DFT results

We ran r²SCAN on ordered Cd$_{0.8}$Zn$_{0.2}$O in I4, no. 79 and found that its mean atomic volume is 12.4 Å3/atom. When Dy$_{2}$CuS$_{2}$O$_{14}$Te$_{2}$ in P-1, no. 2 is calculated with r²SCAN, the mean atomic volume is 13.3 Å3/atom. In the lab, it shows a volume of 13.32 Å³/atom (100 K, diffraction). We ran r2SCAN+U on MgMn2SnO6 in R3 and found that its mean atomic volume is 10.8 Å3/atom. We ran r2SCAN+U on CoCaF$_{5}$ in C2/c, no. 15 and found that its mean atomic volume is 14.2 Å3/atom. When (O2)PdF5 in P1 is calculated with r2SCAN+rVV10, the mean atomic volume is 12.7 Å3/atom. We ran r2SCAN+rVV10 on HgZnSe2 in Pmn21 and found that its mean atomic volume is 25.4 Å3/atom. When Sn$_{2}$MnF$_{6}$ in C2/c, no. 15 is calculated with r2SCAN+U+rVV10, the mean atomic volume is 16.9 Å3/atom. We ran r²SCAN on praseodymium aluminate in R-3c, no. 167 and found that its mean atomic volume is 10.8 Å3/atom. As measured, it has a volume of 10.78 Å³/atom (diffraction). We ran r2SCAN+rVV10 on Ga$_{2}$BaAs$_{2}$ in P2$_{1}$/c, no. 14 and found that its mean atomic volume is 25.5 Å3/atom. When it is measured, the volume is 25.62 Å³/atom (200 K, diffraction). When KCuHfS3 in Cmcm is calculated with r²SCAN, the mean atomic volume is 21.3 Å3/atom. We ran r²SCAN on MoLa$_{3}$N$_{5}$ in I4/mcm, no. 140 and found that its mean atomic volume is 15.7 Å3/atom. We ran r²SCAN on V$_{2}$ScK$_{3}$O$_{8}$ in P-3m1, no. 164 and found that its mean atomic volume is 15.2 Å3/atom. In the lab, V2ScK3O8 (P-3m1) shows a volume of 15.36 Å³/atom (293 K, diffraction). We ran r²SCAN on PdMg$_{6}$O$_{8}$ in Fm-3m, no. 225 and found that its mean atomic volume is 10.0 Å3/atom. When V$_{2}$GdK$_{2}$RbO$_{8}$ in P-3m1, no. 164 is calculated with r²SCAN, the mean atomic volume is 16.9 Å3/atom. Experimentally, V2GdK2RbO8 (P-3m1) has a volume of 17.03 Å³/atom (diffraction). We ran r²SCAN on layered antiperovskite Li7O2Br3 in I4/mmm and found that its mean atomic volume is 13.9 Å3/atom. Experimentally, it has a volume of 14.66 Å³/atom (diffraction). When ZnTiN2 in I-42d is calculated with r²SCAN, the mean atomic volume is 11.9 Å3/atom. We ran r²SCAN on Mg2GaVN4 in Pmn21 and found that its mean atomic volume is 11.8 Å3/atom. We ran r2SCAN+U on MgCoFe4O8 in R3m and found that its mean atomic volume is 10.6 Å3/atom. We ran r²SCAN on AlVO4 in C2/m and found that its mean atomic volume is 10.6 Å3/atom. When CoLuC$_{2}$ in Amm2, no. 38 is calculated with r²SCAN, the mean atomic volume is 11.3 Å3/atom. We ran r²SCAN on Cu2ScGaO4 in P-3m1 and found that its mean atomic volume is 11.8 Å3/atom. When Ba2PrSbO6 in R-3 is calculated with r²SCAN, the mean atomic volume is 16.0 Å3/atom. When Ni2FeSe4 in C2/m is calculated with r²SCAN, the mean atomic volume is 17.9 Å3/atom. We ran r2SCAN+U on MoAlO$_{4}$ in Cmmm, no. 65 and found that its mean atomic volume is 10.0 Å3/atom. We ran r²SCAN on Sr2Cu(HSeO3)2(SeO3)2 in P-1 and found that its mean atomic volume is 14.3 Å3/atom. We ran r²SCAN on GaSrGeH in P3m1, no. 156 and found that its mean atomic volume is 19.2 Å3/atom. We ran r2SCAN+rVV10 on Sc3Sb2Te in P63/mmc and found that its mean atomic volume is 25.2 Å3/atom. When BaAgAuSnSe4 in C2 is calculated with r2SCAN+rVV10, the mean atomic volume is 28.4 Å3/atom. When Ba3FeNb2O9 in C2/m is calculated with r2SCAN+U, the mean atomic volume is 13.9 Å3/atom. When Ba2InIrO6 in C2/m is calculated with r²SCAN, the mean atomic volume is 14.5 Å3/atom. Experiment gives Ba2InIrO6 (P-3m1) a volume of 14.56 Å³/atom (diffraction). We ran r²SCAN on ScGdS$_{3}$ in Pnma, no. 62 and found that its mean atomic volume is 21.6 Å3/atom. As measured, it has a volume of 21.24 Å³/atom (diffraction). When CeLi$_{8}$O$_{6}$ in R-3, no. 148 is calculated with r²SCAN, the mean atomic volume is 9.7 Å3/atom.